DFT results

| Crystal | Symmetry | Theory | Result | measured |
|---|---|---|---|---|
| Al2 S2 Se2 Zn1 | No. 5 | r²SCAN | splitting between the lowest and next conduction bands at the conduction band minimum 0.27 eV; minimum energy spacing between the highest and second-highest valence bands near the band edge 0.32 eV; smallest principal effective mass of holes 0.44 m₀; effective hole mass mh* along the direction of largest mass 8.64 m₀; depth of the highest opposite-spin valence state below the valence band maximum 0.00 eV; energy separation between the highest and second-highest valence bands at the VBM k-point 0.79 eV | - |
| 2H-CuAlO2 | - | r²SCAN | splitting between the lowest and next conduction bands at the conduction band minimum 1.59 eV; minimum energy spacing between the highest and second-highest valence bands near the band edge 0.00 eV; smallest principal effective mass of holes 2.71 m₀; effective hole mass mh* along the direction of largest mass 7.04 m₀; depth of the highest opposite-spin valence state below the valence band maximum 0.00 eV; energy separation between the highest and second-highest valence bands at the VBM k-point 0.00 eV | CuAlO2 (delafossite 3R, R-3m): hole mass = 0.9 m_e (single crystal, in the basal plane, 300 K, ARPES) |
| zinc-blende BePo | - | r2SCAN+rVV10 | splitting between the lowest and next conduction bands at the conduction band minimum 0.91 eV; minimum energy spacing between the highest and second-highest valence bands near the band edge 0.00 eV; smallest principal effective mass of holes 0.36 m₀; effective hole mass mh* along the direction of largest mass 0.36 m₀; depth of the highest opposite-spin valence state below the valence band maximum 0.00 eV; energy separation between the highest and second-highest valence bands at the VBM k-point 0.00 eV | - |
| O3 Pd1 Se1 | No. 11 | r²SCAN | splitting between the lowest and next conduction bands at the conduction band minimum 0.04 eV; minimum energy spacing between the highest and second-highest valence bands near the band edge 0.68 eV; smallest principal effective mass of holes 1.17 m₀; effective hole mass mh* along the direction of largest mass 7.45 m₀; depth of the highest opposite-spin valence state below the valence band maximum 0.00 eV; energy separation between the highest and second-highest valence bands at the VBM k-point 0.91 eV | - |
| magnesium aluminum oxide (Mg3Al14O24) | No. 8 | r2SCAN+rVV10 | splitting between the lowest and next conduction bands at the conduction band minimum 2.25 eV; minimum energy spacing between the highest and second-highest valence bands near the band edge 0.30 eV; smallest principal effective mass of holes 4.84 m₀; depth of the highest opposite-spin valence state below the valence band maximum 0.00 eV; energy separation between the highest and second-highest valence bands at the VBM k-point 0.47 eV | - |
| quadruple perovskite YCu3Cr4O12 | - | r2SCAN+rVV10 | splitting between the lowest and next conduction bands at the conduction band minimum 0.00 eV; minimum energy spacing between the highest and second-highest valence bands near the band edge 0.00 eV; smallest principal effective mass of holes 2.52 m₀; effective hole mass mh* along the direction of largest mass 2.52 m₀; depth of the highest opposite-spin valence state below the valence band maximum 0.00 eV; energy separation between the highest and second-highest valence bands at the VBM k-point 0.00 eV | - |
| lithium rhenium nitride (Li5ReN4) | No. 59 | r²SCAN | splitting between the lowest and next conduction bands at the conduction band minimum 0.38 eV; minimum energy spacing between the highest and second-highest valence bands near the band edge 0.00 eV; smallest principal effective mass of holes 1.54 m₀; effective hole mass mh* along the direction of largest mass 5.53 m₀; depth of the highest opposite-spin valence state below the valence band maximum 0.00 eV; energy separation between the highest and second-highest valence bands at the VBM k-point 0.18 eV | - |
| Ga1 O3 Si1 | No. 162 | r2SCAN+rVV10 | splitting between the lowest and next conduction bands at the conduction band minimum 2.06 eV; minimum energy spacing between the highest and second-highest valence bands near the band edge 1.31 eV; smallest principal effective mass of holes 0.30 m₀; effective hole mass mh* along the direction of largest mass 1.61 m₀; depth of the highest opposite-spin valence state below the valence band maximum 0.00 eV; energy separation between the highest and second-highest valence bands at the VBM k-point 1.50 eV | - |
| orthorhombic perovskite NaZnF3 | - | r2SCAN+rVV10 | splitting between the lowest and next conduction bands at the conduction band minimum 2.86 eV; minimum energy spacing between the highest and second-highest valence bands near the band edge 0.00 eV; smallest principal effective mass of holes 1.61 m₀; effective hole mass mh* along the direction of largest mass 2.38 m₀; depth of the highest opposite-spin valence state below the valence band maximum 0.00 eV; energy separation between the highest and second-highest valence bands at the VBM k-point 0.04 eV | - |
| strontium aluminum oxide (Sr3Al2O6) | No. 139 | r²SCAN | splitting between the lowest and next conduction bands at the conduction band minimum 1.79 eV; minimum energy spacing between the highest and second-highest valence bands near the band edge 0.07 eV; smallest principal effective mass of holes 0.77 m₀; depth of the highest opposite-spin valence state below the valence band maximum 0.00 eV; energy separation between the highest and second-highest valence bands at the VBM k-point 0.11 eV | - |
| Br2 Hg1 N1 O3 Rb1 | No. 194 | r2SCAN+rVV10 | splitting between the lowest and next conduction bands at the conduction band minimum 0.21 eV; minimum energy spacing between the highest and second-highest valence bands near the band edge 0.00 eV; smallest principal effective mass of holes 37.29 m₀; effective hole mass mh* along the direction of largest mass 39.7 m₀; depth of the highest opposite-spin valence state below the valence band maximum 0.00 eV; energy separation between the highest and second-highest valence bands at the VBM k-point 0.06 eV | - |
| SrSnS3 | Pnma | r²SCAN | splitting between the lowest and next conduction bands at the conduction band minimum 0.25 eV; minimum energy spacing between the highest and second-highest valence bands near the band edge 0.00 eV; smallest principal effective mass of holes 0.68 m₀; effective hole mass mh* along the direction of largest mass 33.9 m₀; depth of the highest opposite-spin valence state below the valence band maximum 0.00 eV; energy separation between the highest and second-highest valence bands at the VBM k-point 0.03 eV | - |
| Cd1 Cu2 S2 Se2 Si1 | No. 5 | r²SCAN | splitting between the lowest and next conduction bands at the conduction band minimum 0.99 eV; minimum energy spacing between the highest and second-highest valence bands near the band edge 0.01 eV; smallest principal effective mass of holes 0.71 m₀; effective hole mass mh* along the direction of largest mass 1.78 m₀; depth of the highest opposite-spin valence state below the valence band maximum 0.00 eV; energy separation between the highest and second-highest valence bands at the VBM k-point 0.02 eV | - |
| Ba2 O7 Si2 Zn1 | No. 15 | r2SCAN+rVV10 | splitting between the lowest and next conduction bands at the conduction band minimum 1.01 eV; minimum energy spacing between the highest and second-highest valence bands near the band edge 0.02 eV; smallest principal effective mass of holes 2.03 m₀; effective hole mass mh* along the direction of largest mass 13.27 m₀; depth of the highest opposite-spin valence state below the valence band maximum 0.00 eV; energy separation between the highest and second-highest valence bands at the VBM k-point 0.14 eV | - |
| actinium aluminum oxide (AcAlO3) | No. 221 | r2SCAN+rVV10 | splitting between the lowest and next conduction bands at the conduction band minimum 0.00 eV; minimum energy spacing between the highest and second-highest valence bands near the band edge 0.00 eV; smallest principal effective mass of holes 1.45 m₀; effective hole mass mh* along the direction of largest mass 1.45 m₀; depth of the highest opposite-spin valence state below the valence band maximum 0.00 eV; energy separation between the highest and second-highest valence bands at the VBM k-point 0.00 eV | - |
| stannite Ag2CdGeSe4 | I-42m | r2SCAN+rVV10 | splitting between the lowest and next conduction bands at the conduction band minimum 2.24 eV; minimum energy spacing between the highest and second-highest valence bands near the band edge 0.00 eV; smallest principal effective mass of holes 0.68 m₀; effective hole mass mh* along the direction of largest mass 0.72 m₀; depth of the highest opposite-spin valence state below the valence band maximum 0.00 eV; energy separation between the highest and second-highest valence bands at the VBM k-point 0.00 eV | - |